Within PET-MAD-S 1.6 (machine-learned potential), Sc2N in P63mc is found to have an atomic volume of 15.9 Å³/atom. KLuSe2 in P-3m1, trigonal was studied in r²SCAN, where its static dielectric constant ε_0 equals 11.4. Within HSE06, YMn2GeSi in I4mm, tetragonal (remark: doubtful) is found to have an enthalpy of formation of -0.55 eV per atom. Within r2SCAN-L, SrNiCuZn in R3m is found to have an enthalpy of formation of -0.19 eV per atom. Within PET-MAD-S 1.6 (machine-learned potential), MgAg2TiSe4 in I-4, tetragonal is found to have an atomic volume of 26.0 Å³/atom. PbGeSi4 in Cm was studied in r²SCAN (remark: without LO-TO splitting), where its highest phonon wavenumber at q = 0 (without LO–TO splitting) equals 500 cm⁻¹. ordered Ti0.25Zr0.75S0.25Se1.75 in P3m1, trigonal (+1% biaxial strain in the (0001) plane, other dimensions held) was studied in HSE06+D3, where its average nearest-neighbour interatomic distance equals 2.637 angstrom, its shortest Se–X distance (X in the first shell) equals 2.590 angstrom and its maximum distance from Se to its first-shell neighbors equals 2.691 angstrom. ordered Sn0.25Ge0.75S0.5Se0.5 in R3m, rhombohedral (-1.5% biaxial strain in the (0001) plane, other dimensions held) was studied in r²SCAN (remark: doubtful: it relaxed to a cell whose proportions differ from the given one's by over 8%; without LO-TO splitting), where its highest phonon wavenumber at q = 0 (without LO–TO splitting) equals 280 cm⁻¹. Within r2SCAN+SOC, ordered PbSi0.25Ge0.75 in P3m1, trigonal (-0.75% biaxial strain in the (10-10) plane) is found to have a near-Fermi-level density of states (DOS, window half-width ≈ 0.2 eV) of 0.154 states/eV per atom. Mg2PbSiSb4 in I-4, tetragonal (+1.6% biaxial strain in the (001) plane) was studied in PET-MAD-S 1.6+D3(BJ) (machine-learned potential), where its atomic volume equals 33.0 Å³/atom. MgZrAuPd in F-43m, cubic was studied in EAM (force field), where its atomic volume equals 19.0 Å³/atom. Within PET-OMat-S (machine-learned potential), MgLu2SiO6 in R-3, rhombohedral is found to have an atomic volume of 10.4 Å³/atom. Within TPSS, Y6O in P-31m, trigonal is found to have an enthalpy of formation of -0.84 eV per atom. Within r²SCAN, SrAgIn in Imm2 (-2.25% biaxial strain in the (001) plane) is found to have a maximum distance from Ag to its first-shell neighbors of 3.665 angstrom and an out-of-plane strain ε_⊥ for the (001) orientation of 2.424 %. Experiment gives ScS (Fm-3m) a volume of 17.23 Å³/atom (diffraction). rock-salt ScS in Fm-3m was studied in TM, where its atomic volume equals 17.5 Å³/atom. Al3BP4 in P-4m2, tetragonal was studied in PBEsol, where its enthalpy of formation equals -0.36 eV per atom. Within HSE06, Pt2CoAl in P4/mmm is found to have an enthalpy of formation of -0.86 eV per atom. SrNbNO2 in P4mm, tetragonal (+3% shear strain between [100] and [001]) was studied in optB88-vdW, where its E(ε) − E(0) equals 2.755 meV per atom and its shear stress τ equals 2.107 GPa. CdTlN3O6 in R3, rhombohedral was studied in PBEsol, where its enthalpy of formation equals -0.52 eV per atom. Within r²SCAN, LiO in P-62m (+2% uniaxial strain along [1-100]) is found to have an E(ε) − E(0) of 1.388 meV per atom and a uniaxial stress σ (positive in tension) of 3.466 GPa. LaPd4Pt in Cmmm, orthorhombic was studied in PET-OMat-S (machine-learned potential), where its G_H equals 50.33 GPa, its polycrystalline Young's modulus (Hill) equals 133.9 GPa, its Poisson's ratio from the Hill-averaged bulk and shear moduli equals 0.330, its aggregate compressional wave velocity V_P equals 4.213 km s⁻¹, its transverse acoustic velocity v_T in polycrystalline form equals 2.121 km s⁻¹ and its elastic Debye temperature θ_D equals 266.4 K. Within PET-OMat-S (machine-learned potential), La3SbBiAs in C2/c, monoclinic is found to have an atomic volume of 33.9 Å³/atom. Within OFR2, WN (tungsten mononitride) in Pm-3m, cubic (+2% biaxial strain in the (001) plane, other dimensions held) is found to have a near-Fermi-level density of states (DOS, window half-width ≈ 0.2 eV) of 0.298 states/eV per atom, an E(ε) − E(0) of 25.17 meV per atom and a direction-averaged in-plane stress σ_ip (positive for tension) of 17.06 GPa. ZnSiSb2 in Pna21, orthorhombic was studied in r²SCAN, where its density ρ equals 5.094 g/cm3, its average nearest-neighbour interatomic distance equals 2.592 angstrom, its unit-cell edge length a equals 7.338 angstrom, its lattice parameter b equals 8.534 angstrom, its lattice constant c equals 7.016 angstrom and its mean distance d_avg of the 2 nearest atoms from the Sb site equals 2.593 angstrom.